Calculated properties

With r2SCAN+U, we obtain for KFeO2 (space group Immm) an average volume per atom of 17 Å3/atom. In experiments on KFeO2 (Pbca), the volume is 15.55 Å³/atom (diffraction).
With r²SCAN, we obtain for rhombohedral Al2 C2 N1 Ti5 (01-12) (space group R-3m) a specific surface energy of 2.0 J/m2.
With r2SCAN+rVV10, we obtain for hexagonal Ba2 Cu1 Li1 (space group P63/mmc) a formation enthalpy of 0.1 eV atom⁻¹.
With r2SCAN+rVV10, we obtain for wurtzite-derived Mg2PN3 a bulk modulus K of 164 GPa.
Calculations on triclinic F9 K1 Te2 (space group P-1) with r2SCAN+rVV10 yield a formation enthalpy of -2.5 eV atom⁻¹.
With r2SCAN+rVV10, we obtain for Zr4O (space group R-3) a mass density of 6.67 g/cm^3, a decomposition energy (negative if stable) of 0 meV atom⁻¹, a cohesion energy of 6.60 eV atom⁻¹ and an electronic DOS g(E_F) of 0.34 per eV per atom.
Calculations on monoclinic La1 Sc3 Te6 (space group P21/m) with r²SCAN yield a mass density of 5.67 g/cm^3, a decomposition energy (negative if stable) of 36 meV atom⁻¹ and a cohesion energy of 4.48 eV atom⁻¹.
Calculations on rhombohedral Ge2 Mn1 S4 (space group R-3m) with r2SCAN+rVV10 yield a computed band gap of 0.0 eV.